| formula | space group | functional | shear modulus [GPa] | elastic modulus [GPa] | experiment |
|---|---|---|---|---|---|
| Mn2SiO4 | Fddd | r²SCAN | 54 | 142 | Mn2SiO4 (Pnma): shear modulus = 54.6 GPa (ultrasonic resonance) |
| Fe7Al8 | Cmmm | r²SCAN | 70 | 172 | - |